DFT results

TaPd2Pt (space group I-4m2, No. 119) / r²SCAN / optical dielectric constant (real part, 633 nm): 15 / imaginary relative permittivity (2nk) at 633 nm: 24
beryllium sulphide (space group P42/mnm, No. 136) / r²SCAN / shear modulus: 49.6 GPa / elastic modulus (E): 126 GPa / Poisson's ratio σ: 0.27 / crystal density: 2.26 g/cm³ / bulk modulus B: 89.2 GPa / universal elastic anisotropy index: 0.33 [measured: BeS (F-43m): bulk modulus = 105 GPa; BeS (ZnS type, F-43m): density = 2.36 g/cm³]
LaSi2P6 (space group Cmc21, No. 36) / r²SCAN / volume per atom: 21.0 Å3/atom
La3Mg2TaO9 (space group P21/c, No. 14) / r2SCAN+SOC / spin splitting of the valence band: 0.00 meV / linear spin-splitting coefficient for holes: 0.00 eV Å / conduction band spin-splitting energy: 0.00 meV / conduction-band spin-splitting coefficient α: 0.00 eV Å
Nb5Sn2Ge (space group I4/mcm) / r²SCAN / mean net atomic charge of Nb from Bader analysis: 0.61 e / mean net atomic charge of Sn from Bader analysis: -0.98 e / mean net atomic charge of Ge from Bader analysis: -1.07 e
BaGaN (space group C2/m, No. 12) / r²SCAN / elastic stiffness constant C44: 30.2 GPa / elastic stiffness constant C55: 34.4 GPa / elastic stiffness constant C66: 31.8 GPa / elastic stiffness constant C15: 14.2 GPa / elastic stiffness constant C25: -3.6 GPa / elastic stiffness constant C35: 3.4 GPa
V4Ge2C (space group Pbam, No. 55) / r²SCAN / electron occupation of the 3d subshell per vanadium atom: 4.0 / mean energy of the filled vanadium 3d states measured from the Fermi level: -2.08 eV / electron occupation of the 4s subshell per germanium atom: 1.4 / mean energy of the filled germanium 4s states measured from the Fermi level: -9.40 eV / electron occupation of the 4p subshell per germanium atom: 3.0 / mean energy of the filled germanium 4p states measured from the Fermi level: -3.64 eV
ordered FeTe0.75Se0.25 (space group Cmm2, No. 35) / r2SCAN+rVV10 / Fe-projected spin moment magnitude from a calculation with spin-orbit coupling: 3.04 μB
Sr8Sb5At (space group I-4) / r2SCAN+rVV10 / mean net atomic charge of Sr from Bader analysis: 1.38 e / mean net atomic charge of Sb from Bader analysis: -2.03 e / mean net atomic charge of At from Bader analysis: -0.90 e
CaNi2B2 (space group C2/c, No. 15) / r²SCAN / density of states at the Fermi level: 0.21 per eV per atom
TaNb3(PO4)6 (space group R3, No. 146) / r²SCAN / total spin magnetization with SOC: 1.99 μB per formula unit
Hf2ZrNi4P4 (space group Pm) / r²SCAN / DOS at the Fermi level (SOC included): 0.18 per eV per atom / cohesive energy per atom with spin-orbit coupling (SOC): 5.53 eV atom⁻¹
La2Zn3Ga4Al (space group P-4m2, No. 115) / r²SCAN / volume-specific absorption cross-section σ_abs/V of a small sphere in H₂O (400–700 nm): 11 μm²/μm³ / volume-specific absorption cross-section σ_abs/V of a small sphere in H₂O (700–1350 nm): 4.8 μm²/μm³
YScP2 (space group R-3m, No. 166) / HSE06 / calculated bandgap energy: 0.00 eV
Na4Pm3YS8 (space group R-3m, No. 166) / r²SCAN / ΔE_hull: 3 meV/atom / crystal density: 3.81 g/cm³
C4H4N2O3 (space group P21/c, No. 14) / r2SCAN+rVV10 shifted to the HSE06 gap / static index of refraction (electronic only): 1.64 / optical permittivity ε_opt: 2.69 / optical constant n at 589 nm: 1.66 / birefringence in the long-wavelength limit: 0.210 / birefringence Δn at 589 nm: 0.224 / Abbe number (ν_d): 41
Ba2CoPtN (space group P4/mmm, No. 123) / r²SCAN / unscreened Drude plasma energy: 1.52 eV / lowest principal unscreened plasma frequency: 1.22 eV / energy of the lowest plasmon mode: 9.11 eV / absorptance averaged over the solar spectrum in the opaque limit: 58 % / VLT (10 nm film): 30 % / bandwidth of hyperbolic dispersion: 0.00 eV
C4H10Cl2N10Zn (space group C2/c, No. 15) / r2SCAN+rVV10 / ΔH_f: -0.20 eV atom⁻¹
Sc2TiRu3 (space group P4/mmm, No. 123) / r²SCAN / interband part of Im ε(ω) at a photon energy of 3 eV: 22 / interband part of Im ε(ω) at a photon energy of 5 eV: 13
RbKPu2Cl8 (space group P2/m) / r2SCAN+rVV10 shifted to the HSE06 gap / static index of refraction (electronic only): 1.62 / optical permittivity ε_opt: 2.63 / optical constant n at 589 nm: 1.64 / birefringence in the long-wavelength limit: 0.071 / birefringence Δn at 589 nm: 0.076 / Abbe number (ν_d): 50
Cr2SnTe4 (space group Fd-3m, No. 227) / r2SCAN+rVV10 / plasma frequency: 2.28 eV / v_F,rms: 3.18 ×10⁵ m/s / electrical resistivity times electron MFP: 31.7 ×10⁻¹⁶ Ω m² / spin polarization of the current: 18 %
Nb3NiSi3 (space group C2/m, No. 12) / r²SCAN (remark: metallic, and in good metals electrons carry most of the heat) / B/G: 1.96 / v_l: 7.12 km s⁻¹ / sound velocity v_T (shear mode): 3.92 km s⁻¹ / average speed of sound: 4.37 km s⁻¹ / Debye temperature: 534 K / theoretical minimum κ_L: 1.4 W/m·K
La2CoRhGe4 (space group Amm2) / r²SCAN / net magnetic moment μ: 0.00 μB/atom
Ba3EuTa2O9 (space group P-3m1, No. 164) / r2SCAN+U / average spin moment m_s per Eu site including the moments it induces: 6.99 μB